- tetragonal KLa2TaO6 in P4mm, tetragonal: DFT (PBE) ρ 6.314 g/cm3, mean nearest-neighbor separation 2.206 Å, cell parameter a 4.098 Å, unit-cell parameter c 9.298 Å, average first-shell bond length around the La site 2.388 Å
- ZnAl2O4 spinel in Fd-3m, +2.4% biaxial strain in the (001) plane, other dimensions held: DFT (LDA) (remark: doubtful) hole effective mass m_h* harmonically averaged over directions 0.886 m_e
- Rb5LiSe3 in P-62m, at 2 GPa: DFT (LDA) volume per atom 31.3 Å³/atom
- orthorhombic BaCaTi2O6 in Imm2, orthorhombic: rigid-ion Morse (force field) (remark: doubtful) volume per atom 12.2 Å³/atom
- rhombohedral Mo2Ru3 in R-3m, rhombohedral, -2% biaxial strain in the (10-10) plane: DFT (PBE) volume per atom 14.3 Å³/atom
- PbRuO3 in Pm-3m: DFT (LDA) volume per atom 11.8 Å³/atom
- monoclinic HfZrS4 in P21/m, monoclinic: DFT (PBEsol) shear modulus (VRH average) 41.14 GPa, Hill Young's modulus E_H 105.8 GPa, isotropic Poisson ratio (VRH) 0.287, longitudinal wave velocity of the polycrystalline aggregate 4.932 km s⁻¹, aggregate shear-wave velocity V_S 2.697 km s⁻¹
- trigonal GaAl2N3 in P3m1, trigonal, +2% uniaxial strain along [0001]: HSE06@PBE theoretical energy band gap 4.13 eV [measured: GaAl2N3 (alloy, P63mc): band gap = 4.87 eV (film, optical transmittance and reflectance)]
- orthorhombic MgZnSnO4 in Imma, orthorhombic: rigid-ion Morse (force field) lowest optical-branch frequency at the BZ center (negative for an imaginary mode) 132.4 cm^-1
- monoclinic SnSi5C6 in Cm, monoclinic: hybrid DFT (HSE06) theoretical minimum direct band gap 3.487 eV
- orthorhombic CaZn3O4 in Amm2, orthorhombic, +1% biaxial strain in the (010) plane: DFT (r2SCAN) CBM effective mass 0.26 m_e
- trigonal In5GaTe2Se4 in P3m1, trigonal, +3.6% biaxial strain in the (0001) plane: PBE+D3(BJ) volume per atom 31.5 Å³/atom
- rutile GeO2 in P42/mnm, +1.5% biaxial strain in the (001) plane: HSE06@PBE theoretical minimum direct band gap 2.853 eV [measured: unstrained GeO2 (rutile, P42/mnm): band gap = 4.68 eV (10 K, optical absorption)]
- orthorhombic DyNiSi in Pnma, orthorhombic: DFT (PBE) ΔH_f -0.82 eV/atom
- SiO2 in P1: DFT (PBE) theoretical minimum direct band gap 5.659 eV [measured: SiO2 (P42/mnm): optical gap = 8.75 eV (single crystal, 290 K, optical absorption threshold)]
- LiMnPO4 in P-421m: PBE+U (remark: not the ground state; doubtful: it includes the strain energy of another functional's geometry) relative energy vs. I-4 ordering 33.29 meV/atom